Calculated properties

rhombohedral Ti-W compound Ti4W (R-3m, #166) was studied in optB88-vdW, where its E_f equals 0.01 eV atom⁻¹.

Within BLYP, LaNiO3 (R-3c) (remark: doubtful: it includes the strain energy of another functional's geometry) is found to have an E_f of -2.30 eV atom⁻¹.

Within DFT (r2SCAN), cubic CdLu3N (cadmium lutetium nitride) (Pm-3m, #221) is found to have a lowest ω_opt(Γ) (< 0 if imaginary) of 83.33 cm-1.

Within hybrid DFT (HSE06), tetragonal Al2AsSb (P-4m2, #115) (+1.2% biaxial strain parallel to (001)) is found to have a lowest ω_opt(Γ) (< 0 if imaginary) of 87.35 cm-1.

In3AlSbAs3 (Pm) was studied in MACE-MPA-0 (machine-learned potential), where its longitudinal sound speed in the polycrystalline material equals 3.965 km s⁻¹, its speed of sound (shear waves, polycrystal) equals 2.053 km s⁻¹ and its Debye temperature from elastic constants equals 221.6 K.

Sb2O5 (Fdd2) was studied in r²SCAN+D3(BJ)-ATM, where its calculated lowest direct band-gap energy E_dir equals 1.826 eV.

tetragonal K2TlVSe4 (potassium thallium vanadium selenide) (I-42m, #121) (+2% axial strain in the [001] direction) was studied in DFT (r2SCAN), where its calculated VBM–CBM gap equals 1.45 eV.

Within MACE-MPA-0 (machine-learned potential), tetragonal Co-Ni-Al compound Co2NiAl3 (P4/mmm, #123) (lattice parameters set to Co2PtAl3 values) (remark: doubtful: it relaxed to a cell whose proportions differ from the given one's by over 8%) is found to have a lowest ω_opt(Γ) (< 0 if imaginary) of 117.5 cm-1.

tilasite (MgCaAsO4F) (at a pressure of 8 GPa) was studied in DFT (r2SCAN), where its calculated lowest direct band-gap energy E_dir equals 5.475 eV.

CsRbGeBr4 (I4mm) (+2% biaxial strain in the (110) plane) was studied in HSEsol, where its calculated lowest direct band-gap energy E_dir equals 1.685 eV.

Within TM, tetragonal Ga2AlP3 (gallium aluminum phosphide) (I-4m2, #119) is found to have a calculated lowest direct band-gap energy E_dir of 1.791 eV.

BeHgMgSe3 (Imm2) was studied in DFT (PBEsol), where its orientationally averaged effective hole mass (harmonic average) equals 0.269 mₑ.

Within DFT (PBEsol), monoclinic Ga3SeS (P2/m, #10) is found to have a lowest ω_opt(Γ) (< 0 if imaginary) of 58.77 cm-1.

trigonal GaBiSeO6 (P312, #149) was studied in DFT (r2SCAN), where its calculated lowest direct band-gap energy E_dir equals 2.189 eV.

Within DFT (PBEsol), tetragonal Ti-Fe-Rh compound Ti3FeRh2 (P4/mmm, #123) (remark: without LO-TO splitting) is found to have an ω_max(Γ) of 305 cm-1.

Pt4S2Se5Te (P3m1) (+0.5% biaxial strain in the (0001) plane) was studied in TM, where its near-Fermi-level density of states (DOS, window half-width ≈ 0.4 eV) equals 0.272 states/eV per atom.

Within PET-OMat-S (machine-learned potential), cubic Co-Cu-In compound CoCu4In (F-43m, #216) (remark: not the ground state) is found to have a K0 of 119 GPa.

tetragonal Ru2LaGeSi (I4mm, #107) (lattice parameters set to LaCo2GeSi values) was studied in hybrid DFT (HSE06), where its calculated VBM–CBM gap equals 0.00 eV.

SrP (P-62m) was studied in DFT (r2SCAN), where its volumetric mass density equals 3.456 g/cc, its mean nearest-neighbour distance equals 2.686 angstrom, its length of lattice vector a equals 8.076 angstrom, its unit cell dimension c equals 6.052 angstrom and its mean bond length between the Sr site and its 6 nearest neighbours equals 3.117 angstrom. In experiments on SrP (P-62m), a = 8.04, c = 6.031 Å (diffraction).

Within r²SCANh, hexagonal TlScS2 (thallium scandium sulfide) (P6_3/mmc, #194) is found to have a calculated VBM–CBM gap of 1.65 eV. Measurements on it find a band gap of 1.51 eV (optical).

Within DFT (LDA), Ga3AlAs2Sb2 (P3m1) is found to have an E_f of -0.24 eV atom⁻¹.

tetragonal Ca-Hf-Pt compound CaHf2Pt2 (I4/mmm, #139) was studied in MS-B86bl, where its near-Fermi-level density of states (DOS, window half-width ≈ 0.2 eV) equals 0.495 states/eV per atom.

Within DFT (PBEsol), triclinic Pt3Se6S2 (P1, #1) (remark: doubtful: the cell and its end members may not have kept one structure) is found to have a formation energy referenced to the R-3 phases of Pt3Se8 and Pt3S8 of 4.592 meV/atom.

PbZnSn2Se4 (Pmmm) was studied in DFT (PBEsol) (remark: without LO-TO splitting), where its ω_max(Γ) equals 153 cm-1.

trigonal Ba-Ca-Mg-In compound BaCaMg2In2 (P-3m1, #164) was studied in PET-OMat-S (machine-learned potential), where its E_f equals -0.34 eV atom⁻¹.

Within DFT (r2SCAN), rhombohedral In4P3As (R3m, #160) is found to have a length of lattice vector a of 4.211 angstrom, a unit cell dimension c of 41.29 angstrom, a volumetric mass density of 4.926 g/cc and a mean nearest-neighbour distance of 2.567 angstrom.

Ga4AsSb3 (Amm2) was studied in optB86b-vdW, where its mean atomic volume equals 27.8 Å^3/atom.

Within hybrid DFT (HSE06), C15 Cr2Nb (-1.6% axial strain in the [001] direction) (remark: without LO-TO splitting) is found to have an ω_max(Γ) of 417 cm-1.

YAgSn (F-43m) was studied in PET-OMat-S (machine-learned potential), where its lowest ω_opt(Γ) (< 0 if imaginary) equals 132.6 cm-1.

Within PET-OMAD-S+D3(BJ) (machine-learned potential), rhombohedral Sc2SSe2 (R-3m, #166) is found to have an E_f of -1.81 eV atom⁻¹.

Within DFT (PBEsol), monoclinic GaIn3P2Sb2 (Cm, #8) is found to have a Voigt–Reuss–Hill shear modulus of 26.86 GPa, a Young's modulus E in the Hill approximation of 69.22 GPa, a Poisson's ratio (Voigt–Reuss–Hill average) of 0.288, a hardness (Vickers, empirical estimate) of 4.056 GPa, a longitudinal sound speed in the polycrystalline material of 4.131 km s⁻¹ and a speed of sound (shear waves, polycrystal) of 2.252 km s⁻¹.

CuPdAs (F-43m) was studied in PET-OMat-S (machine-learned potential), where its mean atomic volume equals 16.6 Å^3/atom.